Calculated properties

Formula	Space group	Case	Theory	Remark	Result	observed
TiRuPtCu	Pmmm	under 6 GPa pressure	HSE12s	-	atomic volume 13.3 Å3/atom	-
VCu$_{8}$	I4/mmm	using the VRh$_{8}$ cell parameters	WC	-	total magnetic moment per atom 0.33 μB/atom	-
Y$_{2}$Cu$_{4}$Pb$_{5}$	I4/mmm	-	GGA-PBEsol	without LO-TO splitting	maximum zone-center phonon frequency (no LO-TO splitting) 183 cm^-1	-
CaCoPdGe2	I-4m2	-	GGA-PBEsol	-	density of electronic states g(E) within roughly 0.2 eV on either side of the Fermi level 0.597 states/eV per atom; spin polarisation near the Fermi level 10.30 %; Voigt–Reuss–Hill shear modulus 44.77 GPa; VRH-averaged elastic modulus E 116.6 GPa; second-order elastic constant C$_{11}$ 147.4 GPa; second-order elastic constant C$_{12}$ 51.71 GPa	-
Ti$_{4}$VAl$_{3}$	I4/mmm	using the Ti$_{4}$VGa$_{3}$ cell parameters	r²SCAN	-	computed E$_{g}$ 0.00 eV	-
W$_{7}$Ni	I4/mmm	-	MACE-MPA-0 (machine-learned potential)	-	lowest optical-branch frequency at the BZ center (negative for an imaginary mode) 87.09 cm^-1	-
MnFeCo$_{3}$PtNi$_{2}$	P2/m	+2.4% isotropic strain within the (001) plane	HSE	-	density of electronic states g(E) within roughly 0.2 eV on either side of the Fermi level 0.299 states/eV per atom; spin polarisation near the Fermi level -37.62 %; largest atomic spin magnetic moment 3.914 Bohr magnetons	-
1T-titanium(IV) telluride	-	-	r2SCAN+rVV10	-	density of electronic states g(E) within roughly 0.2 eV on either side of the Fermi level 0.419 states/eV per atom; mean magnitude of the group velocity on the Fermi surface 4.080 10⁵ m/s	-
WTa$_{2}$Al$_{8}$	C2/m	-	r²SCAN	-	⟨d$_{NN}$⟩ (Ta site, 11-fold coordination) 2.797 Å	-
W$_{2}$FePt$_{9}$	P4/mmm	-	HISS	-	computed E$_{g}$ 0.00 eV	-
NbS	P-6m2	+1.5% biaxial strain in the (0001) plane	r²SCAN	-	atomic volume 15.9 Å3/atom	unstrained NbS (P-6m2): volume 15.55 Å³/atom (diffraction)
Cs3KRb2O6	#44	-1.2% biaxial strain in the (001) plane	vdW-DF-C09	-	computed E$_{g}$ 1.71 eV	-
CdMoN$_{2}$	P6$_{3}$mc	uniaxial [0001] strain of -1%	v2-sregTM	-	density of electronic states g(E) within roughly 0.2 eV on either side of the Fermi level 0.140 states/eV per atom	-
Ni6CoAl	P4/mmm	-	SevenNet-l3i5 (machine-learned potential)	-	atomic volume 11.0 Å3/atom	-
NbSnPtTe$_{6}$	R3	+2% isotropic strain within the (0001) plane	rVV10	-	atomic volume 31.1 Å3/atom	-
TaSTe	F$\bar{4}$3m	-	HSE	-	computed E$_{g}$ 0.00 eV	-
TiCl3	-	sheet, +1% uniaxial strain along a shortest lattice vector	GGA-PBEsol	-	total magnetic moment per atom 0.00 μB/atom	-
FePtO$_{3}$	R$\bar{3}$	-	r²SCAN	not the ground state	density of electronic states g(E) within roughly 0.2 eV on either side of the Fermi level 0.771 states/eV per atom; largest atomic spin magnetic moment 3.741 Bohr magnetons	-
SrP6	Fddd	at 4 GPa	SOGGA	-	atomic volume 17.9 Å3/atom	-
Pb4SnSe2Te3	R-3m	+1.5% biaxial strain in the (0001) plane	CHGNet 0.3.0 (machine-learned potential)	-	atomic volume 32.8 Å3/atom	-
tantalum diboride	R$\bar{3}$m	-	TPSS	doubtful: it includes the strain energy of another functional's geometry	heat of formation -0.68 eV atom⁻¹	TaB2 (P6/mmm): formation enthalpy -0.6726 eV/atom (298 K, calorimetry)
Tl$_{6}$OSe$_{2}$	P$\bar{3}$m1	-	r²SCAN	-	heat of formation -0.49 eV atom⁻¹	-
Zr$_{4}$Fe$_{2}$Pt$_{2}$SbAs$_{3}$	C2	(100)-plane biaxial strain: -4.5%, cell clamped out of plane	r²SCAN	-	⟨d$_{NN}$⟩ 2.488 Å; shortest As–neighbor distance in the first coordination shell 2.474 Å; distance from As to its farthest first-shell neighbor 3.124 Å	-
lanthanum metal	I4/mmm	-	r²SCAN	-	atomic volume 36.9 Å3/atom	La (Fm-3m): volume 37.13 Å³/atom (diffraction)
WTiSiC3	P3m1	-	MS-PBEl	-	atomic volume 12.2 Å3/atom	-
MoIrCu$_{2}$Al$_{2}$	Fmm2	-	optB88-vdW	-	heat of formation -0.09 eV atom⁻¹	-
Ag$_{2}$CuIn$_{3}$	P3m1	-	GGA-PBEsol	-	density of electronic states g(E) within roughly 0.2 eV on either side of the Fermi level 0.324 states/eV per atom	-
HfCr$_{3}$Al$_{2}$C$_{2}$	P3m1	-	GGA-PBEsol	-	density of electronic states g(E) within roughly 0.2 eV on either side of the Fermi level 0.651 states/eV per atom; Voigt–Reuss–Hill shear modulus 126.4 GPa; VRH-averaged elastic modulus E 306.9 GPa; second-order elastic constant C$_{11}$ 339.8 GPa; second-order elastic constant C$_{12}$ 84.38 GPa; second-order elastic constant C$_{13}$ 110.8 GPa	-
Sc$_{4}$ZrTaCo$_{6}$	I4/mmm	-	SevenNet-0 (machine-learned potential)	-	heat of formation -0.37 eV atom⁻¹	-
Cr$_{5}$Rh	P4/mmm	-	rMS-RPBEl	doubtful	heat of formation 0.04 eV atom⁻¹	-
rhombohedral yttrium oxide chloride	-	-	PET-OMAD-S+D3(BJ) (machine-learned potential)	-	bulk modulus 51 GPa	-
Sn$_{5}$S$_{2}$SeTe$_{2}$	R$\bar{3}$m	-0.8% isotropic strain within the (0001) plane	PET-OMAD-S (machine-learned potential)	-	E$_{strained}$ − E$_{unstrained}$ 0.531 meV per atom; average in-plane stress (tensile positive) -0.404 GPa	-